formula	symmetry	system	measured	method	remark	result
hexagonal-diamond germanium	P6_3/mmc	substitutional lithium, 3.12% Li doping	-	GFN1-xTB (tight binding)	-	theoretical electronic gap between occupied and empty levels 0.000 eV
BaBF5	Pmn21	(100) surface, 12.4 Å film	-	sX-LDA	doubtful: the run may have ended in a false, metastable or unconverged electronic or spin state	ionisation energy 10.65 eV
monoclinic BiSb3Te6	Pm	-	BiSb3Te6 (alloy, R-3m): band gap 0.17 eV (FTIR absorption edge)	PBE0@PBE	doubtful: the k-mesh, or the interpolation on it, may be too coarse	theoretical E_gap 1.23 eV
cubic Cu3CaGe4O12	Im-3	-	-	DFT-LDA	-	theoretical E_gap 0.71 eV